ZnCd2SeTe2 (space group P3m1) by PET-OMAD-S (machine-learned potential) => Hill shear modulus 16.05 GPa, polycrystalline Young's modulus (Hill) 43.14 GPa, c11 71.11 GPa, c12 34.36 GPa, c13 31.22 GPa, c33 78.44 GPa
SnVS4 (space group P3m1) by MACE-MPA-0+D3(BJ) (machine-learned potential) => Hill shear modulus 17.91 GPa, polycrystalline Young's modulus (Hill) 47.47 GPa, c11 121.0 GPa, c12 39.18 GPa, c13 13.20 GPa, c33 63.37 GPa
SnPbLi2 (space group P4/mmm) by vdW-DF-cx => Hill shear modulus 14.49 GPa, polycrystalline Young's modulus (Hill) 38.09 GPa, c11 57.04 GPa, c12 17.72 GPa, c13 27.77 GPa, c33 47.97 GPa
Ni3Pt3Fe2 (space group P4mm) by EAM (force field) => Hill shear modulus 52.99 GPa, polycrystalline Young's modulus (Hill) 145.2 GPa, c11 265.3 GPa, c12 154.5 GPa, c13 175.0 GPa, c33 183.7 GPa
Hf3Si3N8 (space group R3) by PBE => Hill shear modulus 58.38 GPa, polycrystalline Young's modulus (Hill) 155.6 GPa, c11 205.7 GPa, c12 119.0 GPa, c13 99.85 GPa
NbTaLi2O6 (space group P4/m) by MACE-MPA-0 (machine-learned potential) => Hill shear modulus 92.70 GPa, polycrystalline Young's modulus (Hill) 227.9 GPa, c11 223.2 GPa, c12 96.18 GPa, c13 57.45 GPa, c33 423.1 GPa
Ga3AlN4 (space group P3m1) by PBE => Hill shear modulus 108.2 GPa, polycrystalline Young's modulus (Hill) 269.7 GPa, c11 335.8 GPa, c12 115.5 GPa, c13 82.25 GPa
Si (space group C2/m) by LDA => Hill shear modulus 56.39 GPa, polycrystalline Young's modulus (Hill) 139.4 GPa, VRH Poisson's ratio 0.236, Vickers hardness HV from an empirical formula 8.514 GPa, longitudinal wave speed cL in a polycrystal 8.434 km/s; vs measured: Si (Fd-3m): shear modulus 64.1 GPa, Poisson's ratio 0.279, microindentation hardness 11.27 GPa, longitudinal speed of sound 8490 m/s, or 8.49 km/s (typical value); Si (phase not stated): Young's modulus 160 GPa (membrane material)
TaLuS4 (space group P-4m2) by SevenNet-0 (machine-learned potential) => Hill shear modulus 26.79 GPa, polycrystalline Young's modulus (Hill) 74.40 GPa, c11 156.9 GPa, c12 110.5 GPa, c13 72.54 GPa, c33 176.5 GPa
Re2NbTa (space group P2/m) by PET-MAD-S 1.6 (machine-learned potential) => Hill shear modulus 79.22 GPa, polycrystalline Young's modulus (Hill) 207.9 GPa, VRH Poisson's ratio 0.312, longitudinal wave speed cL in a polycrystal 4.174 km/s, aggregate shear-wave velocity VS 2.182 km/s, elastic-constant Debye temperature TD 287.6 K
osbornite (TiN) by PET-OMAD-S (machine-learned potential) => Hill shear modulus 166.7 GPa, polycrystalline Young's modulus (Hill) 418.3 GPa, c11 597.1 GPa, c12 127.7 GPa, c44 132.2 GPa, VRH Poisson's ratio 0.255; vs measured: shear modulus 192 GPa (cubic), Young's modulus 343 GPa, C11 625 GPa (cubic), C12 165 GPa (cubic), C44 163 GPa (cubic), Poisson's ratio 0.25
Bi2FeAlO6 (space group R3) by PET-OMat-S (machine-learned potential) => Hill shear modulus 55.56 GPa, polycrystalline Young's modulus (Hill) 143.7 GPa, c11 243.6 GPa, c12 115.7 GPa, c13 47.15 GPa, c33 173.5 GPa
GeSi5 (space group P3m1) by PBEsol => Hill shear modulus 60.41 GPa, polycrystalline Young's modulus (Hill) 148.0 GPa, c11 178.1 GPa, c12 50.38 GPa, c13 40.97 GPa
epsilon-FeSi by PBEsol => Hill shear modulus 146.5 GPa, polycrystalline Young's modulus (Hill) 364.8 GPa, c11 411.3 GPa, c12 151.8 GPa, c44 158.9 GPa, VRH Poisson's ratio 0.245; vs measured: shear modulus 116.5 GPa (ultrasonic interferometry with synchrotron X-rays), Young's modulus 312 GPa (polycrystal, 273 K, flexural resonance), C11 316.7 GPa (single crystal, 300 K), C12 105.8 GPa (single crystal, 6.5 K, ultrasonic pulse-echo), C44 125.2 GPa (single crystal, 300 K)
Sn3Ag2Au3Ni4 (space group P-3m1) by MACE-MPA-0 (machine-learned potential) => Hill shear modulus 16.88 GPa, polycrystalline Young's modulus (Hill) 48.20 GPa, c11 177.7 GPa, c12 105.4 GPa, c13 89.64 GPa, c33 116.8 GPa
Ni2FeCr (space group Pmmm) by MEAM (force field) => Hill shear modulus 62.72 GPa, polycrystalline Young's modulus (Hill) 169.1 GPa
AlGa2In3Sb6 (space group C222) by r²SCAN => Hill shear modulus 27.21 GPa, polycrystalline Young's modulus (Hill) 68.76 GPa, VRH Poisson's ratio 0.264, Vickers hardness HV from an empirical formula 4.108 GPa, longitudinal wave speed cL in a polycrystal 3.975 km/s
PtTi3Si4 (space group Pm) by MACE-MPA-0 (machine-learned potential) => Hill shear modulus 44.93 GPa, polycrystalline Young's modulus (Hill) 121.0 GPa, VRH Poisson's ratio 0.346, longitudinal wave speed cL in a polycrystal 5.464 km/s, aggregate shear-wave velocity VS 2.650 km/s, elastic-constant Debye temperature TD 362.5 K
GeSn3 (space group P-4m2) by PBE => Hill shear modulus 22.48 GPa, polycrystalline Young's modulus (Hill) 56.87 GPa, c11 72.54 GPa, c12 18.89 GPa, c13 29.37 GPa, c33 62.23 GPa
TaW3GeSi7 (space group Cm) by PET-OMat-S (machine-learned potential) => Hill shear modulus 148.2 GPa, polycrystalline Young's modulus (Hill) 356.4 GPa, VRH Poisson's ratio 0.203, longitudinal wave speed cL in a polycrystal 6.366 km/s, aggregate shear-wave velocity VS 3.888 km/s, elastic-constant Debye temperature TD 528.6 K
ScHfIr4 (space group F-43m) by PET-OMat-S (machine-learned potential) => Hill shear modulus 101.5 GPa, polycrystalline Young's modulus (Hill) 265.6 GPa, c11 333.5 GPa, c12 179.8 GPa, c44 122.2 GPa
2H-GaSb by RPBE (remark: doubtful) => Hill shear modulus 26.43 GPa, polycrystalline Young's modulus (Hill) 65.03 GPa, c11 77.81 GPa, c12 26.72 GPa, c13 14.57 GPa, c33 94.16 GPa; vs measured: GaSb (F-43m): Young's modulus 85 GPa (polycrystal, 298 K); GaSb (phase not stated): shear modulus 34.2 GPa (isotropic average)
BaSrH4 (space group P4/mmm) by MACE-MPA-0 (machine-learned potential) => Hill shear modulus 23.43 GPa, polycrystalline Young's modulus (Hill) 56.42 GPa, c11 61.77 GPa, c12 14.61 GPa, c13 17.50 GPa, c33 63.51 GPa
1T-HfSe2 by LDA => Hill shear modulus 28.90 GPa, polycrystalline Young's modulus (Hill) 69.67 GPa, c11 127.6 GPa, c12 24.18 GPa, c13 9.39 GPa